MnIrAl2 [P4/mmm], on the lattice of MnNiAl2 by PBE -> calculated electronic band gap 0.0 eV
Li$_7$Pb$_2$ [Cmmm] by PBE -> volume 19 Å^3/atom [observed: Li7Pb2 (P-3m1): volume 18.66 Å³/atom (diffraction)]
CaZn$_2$PBi [Pmmm] by PET-MAD-S 1.6 (machine-learned potential) -> volume 23 Å^3/atom
manganese monoselenide [Fm$\bar{3}$m], using the MnS cell parameters by PBE+U -> density of states N(E) averaged over approximately E$_F$ ± 0.2 eV 0.246 states/eV per atom, average Fermi velocity 5.926 10⁵ m/s, spin polarisation of the electronic states near the Fermi level 34.72 %, maximum site-projected spin moment 4.328 μB
PbSiGe$_2$ [R3m] by LDA -> bulk modulus K 61 GPa
CuGaBTe$_4$ [I$\bar{4}$] by MACE-MPA-0 (machine-learned potential) -> volume 27 Å^3/atom
B2 nickel monoaluminide [Pm$\bar{3}$m] by LDA -> unit-cell parameter a 2.836 angstrom, density 6.234 g cm⁻³, mean distance to the closest neighbouring atom 2.456 angstrom [observed: a = 2.881 Å (B2), density 5.96 g/cm³ (B2)]
Cu$_2$ZnO$_4$ [I4$_1$/amd] by PBEsol -> unit-cell parameter a 5.418 angstrom, c lattice constant 10.39 angstrom, density 5.586 g cm⁻³, mean distance to the closest neighbouring atom 1.855 angstrom, shortest bond length from Cu to its first coordination sphere 1.836 angstrom, longest Cu bond length in the first coordination shell 1.836 angstrom
ordered Mg$_{0.8}$Cd$_{0.2}$O [Immm], under 8 GPa by SevenNet-l3i5+D3(BJ) (machine-learned potential) -> lowest optical phonon frequency at Γ (imaginary shown as negative) 102.6 cm-1
Cs$_2$FBr [P4/mmm] by PET-MAD-S 1.6 (machine-learned potential) -> lowest optical phonon frequency at Γ (imaginary shown as negative) 24.06 cm-1
AsP, sheet, strained -0.75% along both in-plane axes by rSCAN -> calculated smallest direct gap 0.788 eV
cubic lanthanum aluminum oxide [Pm$\bar{3}$m], (111)-plane biaxial strain: -2% by PBE -> calculated electronic band gap 3.3 eV [observed: unstrained LaAlO3 (perovskite): band gap 5.6 eV (d-state bandgap)]
platinum by PBEsol -> density of states N(E) averaged over approximately E$_F$ ± 0.2 eV 1.776 states/eV per atom, average Fermi velocity 4.315 10⁵ m/s, polycrystalline shear modulus in the Voigt-Reuss-Hill approximation 66.72 GPa, VRH Young's modulus 185.8 GPa, elastic stiffness constant C$_{44}$ 78.46 GPa, polycrystalline transverse sound velocity 1.760 km s⁻¹ [observed: shear modulus 60.9 GPa (annealed), Young's modulus 170 GPa (polycrystal, wire), C44 76.5 GPa (single crystal, 300 K), transverse speed of sound 1.67 km/s (polycrystal, 293 K)]
HfTi$_2$NiSi$_4$ [Pm], under 5 GPa by PBE -> calculated electronic band gap 0.0 eV
CdSnCl$_4$ [C2/m] by WC -> m$_h$* (harmonic average over directions) 1.691 m_0
AuCrS2 [R-3m] by PET-OMat-S (machine-learned potential) -> enthalpy of formation -0.5 eV per atom
cubic gallium mononitride by LDA -> polycrystalline shear modulus in the Voigt-Reuss-Hill approximation 104.9 GPa, VRH Young's modulus 270.6 GPa, elastic stiffness constant C$_{11}$ 294.2 GPa, elastic stiffness constant C$_{12}$ 173.8 GPa, elastic stiffness constant C$_{44}$ 152.2 GPa, polycrystalline Poisson's ratio ν (Hill average) 0.289 [observed: C11 285 GPa (4.7 K, picosecond acoustics); GaN (F-43m): Young's modulus 293 GPa (film, Berkovich nanoindentation), C12 149 GPa (film, 515 nm, 295 K, surface Brillouin scattering), C44 157.7 GPa (film, 515 nm, 295 K, surface Brillouin scattering); GaN (P63mc): shear modulus 118 GPa, Poisson's ratio 0.18 (single crystal, 298 K)]
In4AlSb5 [Cm] by PBEsol -> volume 33 Å^3/atom
PdTeSe [P21/c], -0.8% uniaxial strain along [001] by PBE -> unit-cell parameter a 6.796 angstrom, unit-cell parameter b 6.358 angstrom, c lattice constant 6.445 angstrom, density 7.467 g cm⁻³, mean distance to the closest neighbouring atom 2.587 angstrom, shortest bond length from Te to its first coordination sphere 2.669 angstrom
Ga2AlAs3 [Cm] by PBE (remark: doubtful: it includes the strain energy of another functional's geometry) -> total energy with respect to the Imm2-ordered phase -0.588 meV per atom
BaSrHfSnO$_6$ [P4$_2$/mmc] by PBEsol -> enthalpy of formation -2.9 eV per atom
YAlO3 [I4/mcm] by PBEsol -> lowest optical phonon frequency at Γ (imaginary shown as negative) -171.0 cm-1
cubic perovskite barium zirconium oxide, (110)-plane biaxial strain: -1.2% by rigid-ion Morse (force field) (remark: without LO-TO splitting) -> top zone-centre optical mode 882 cm-1 [observed: unstrained BaZrO3 (cubic perovskite, Pm-3m): highest zone-centre phonon 516 cm⁻¹ (single crystal, infrared reflectivity with Kramers-Kronig analysis)]
Ga$_2$AlP$_2$As [I$\bar{4}$m2] by GFN1-xTB (tight binding) -> polycrystalline shear modulus in the Voigt-Reuss-Hill approximation 35.57 GPa, VRH Young's modulus 90.36 GPa, elastic stiffness constant C$_{11}$ 120.4 GPa, elastic stiffness constant C$_{12}$ 28.81 GPa, elastic stiffness constant C$_{13}$ 48.97 GPa, elastic stiffness constant C$_{33}$ 95.37 GPa
BC2O [P2221] by MACE-MPA-0 (machine-learned potential) (remark: doubtful: it relaxed to a cell whose proportions differ from the given one's by over 8%) -> volume 8 Å^3/atom
NiCu$_5$ [C2/m], (001)-plane biaxial strain: +1% by r2SCAN -> unit-cell parameter a 4.398 angstrom, unit-cell parameter b 7.630 angstrom, c lattice constant 4.329 angstrom, density 9.132 g cm⁻³, mean distance to the closest neighbouring atom 2.508 angstrom, shortest bond length from Ni to its first coordination sphere 2.504 angstrom
InSc$_3$O$_6$ [Cm] by r2SCAN0 -> calculated electronic band gap 6.2 eV
SiO2 [P6222], +2% uniaxial strain along [0001] by PBEsol -> E$_{strained}$ − E$_{unstrained}$ 1.705 meV per atom, longitudinal stress in uniaxial tension (+) or compression (−) 2.047 GPa
MgZnNF [P$\bar{6}$m2], (0001)-plane biaxial strain: -1% by PBEsol -> volume 12 Å^3/atom
CdMnSe$_2$ [Cm], uniaxial strain ∥ [001]: +2.25%, transverse dimensions constant by LDA -> maximum site-projected spin moment 4.004 μB
AgTe [P6$_3$/mmc] by PBE -> density of states N(E) averaged over approximately E$_F$ ± 0.2 eV 0.625 states/eV per atom, average Fermi velocity 6.103 10⁵ m/s, structural energy difference relative to the Pnma form 44.77 meV per atom
tungsten(IV) telluride, sheet by PBE -> electron affinity 3.6 eV